Experiment gives AlNbO4 (C2/m) a = 12.156, b = 3.735, c = 6.489 Å (X-ray powder diffraction, on the paper's own axes). When monoclinic aluminum orthoniobate [C2/m] (+2.4% uniaxial strain along [100]) is calculated with PBEsol, the cell parameter a is 12.44 Å, the unit cell dimension b is 3.737 Å, the unit-cell edge length c is 6.453 Å, the density is 4.287 g/cc, the average nearest-neighbor distance is 1.865 Å and the smallest first-neighbour distance of niobium is 1.795 Å.